First-principles data

Formula; Symmetry; Functional; Remark; Result; expt.
LaOBr (lanthanum oxybromide); P4/nmm; RPBE; it relaxed far from the starting structure; "unit-cell parameter a 4.122 angstrom; unit cell dimension c 10.332 angstrom"; a = 4.147, c = 7.376 Å (PbFCl type, X-ray diffraction)
cubic perovskite potassium magnesium trifluoride; -; revTPSS; -; unit-cell parameter a 4.011 angstrom; a = 4 Å (perovskite)
rhombohedral perovskite cesium germanium triiodide; -; PBEsol; -; "unit-cell parameter a 8.262 angstrom; unit cell dimension c 10.343 angstrom"; a = 8.358, c = 10.61 Å (293 K, diffraction)
Sr2Nb2O7; Cmc21; LDA; -; "unit-cell parameter a 3.925 angstrom; lattice constant b 26.506 angstrom; unit cell dimension c 5.618 angstrom"; a = 3.933, b = 26.726, c = 5.683 Å (on the paper's own axes)
Rb2In2Te6O16; P-1; PBE; -; "unit-cell parameter a 5.865 angstrom; lattice constant b 7.791 angstrom; unit cell dimension c 11.311 angstrom; unit-cell parameter α 79.37 degrees; angle between the a and c axes 89.63 degrees; lattice angle γ 71.85 degrees"; -
mullite-type Mn2BiO5; -; rev-vdW-DF2; -; "unit-cell parameter a 7.491 angstrom; lattice constant b 8.595 angstrom; unit cell dimension c 5.732 angstrom"; a = 7.53, b = 8.528, c = 5.754 Å (orthorhombic Pbam, phase P1 (magnetic ground state), 10 K, synchrotron powder XRD, on the paper's own axes)
PtLa; Cmcm; revPBE; -; "unit-cell parameter a 4.021 angstrom; lattice constant b 11.252 angstrom; unit cell dimension c 4.610 angstrom"; a = 3.974, b = 11.037, c = 4.558 Å (on the paper's own axes)
Na2SO3 (sodium sulphite); P-3; LAK; -; "unit-cell parameter a 5.416 angstrom; unit cell dimension c 6.001 angstrom"; a = 5.45, c = 6.14 Å (G3_2)
AlB2-type uranium diboride; -; r2SCAN; -; "unit-cell parameter a 3.086 angstrom; unit cell dimension c 4.054 angstrom"; a = 3.136, c = 3.988 Å (AlB2 type)
pyrite-type silicon diarsenide; -; PBE0; -; unit-cell parameter a 6.014 angstrom; a = 6.023 Å (diffraction)
Li(H2SeO3)(HSeO3) (lithium trihydrogen selenite); Pc; vdW-DF2; -; "unit-cell parameter a 5.612 angstrom; lattice constant b 8.083 angstrom; unit cell dimension c 7.385 angstrom; angle between the a and c axes 122.62 degrees"; -
Pt3Ta; P2_1/m; HSE06; -; "unit-cell parameter a 4.887 angstrom; lattice constant b 5.524 angstrom; unit cell dimension c 9.305 angstrom; angle between the a and c axes 100.65 degrees"; -
infinite-layer NiLaO2; -; PBE0; -; "unit-cell parameter a 3.974 angstrom; unit cell dimension c 3.330 angstrom"; a = 3.958, c = 3.363 Å (infinite-layer tetragonal, 300 K, powder XRD)
NiCr2O4 (nickel chromite); Fd-3m; vdW-DF-cx; -; unit-cell parameter a 8.224 angstrom; a = 8.318 Å (cubic, X-ray diffraction)
Hg3Se2Br2; C2/m; PBE; -; "unit-cell parameter a 19.018 angstrom; lattice constant b 9.674 angstrom; unit cell dimension c 9.788 angstrom; angle between the a and c axes 90.54 degrees"; a = 17.529, b = 9.408, c = 9.775 Å (on the paper's own axes)
Bi2ZnB2O7 (bismuth zinc oxyborate); Pba2; revPBE+D3; -; "unit-cell parameter a 10.870 angstrom; lattice constant b 10.991 angstrom; unit cell dimension c 4.924 angstrom"; a = 10.823, b = 11.016, c = 4.884 Å (293 K, diffraction, on the paper's own axes)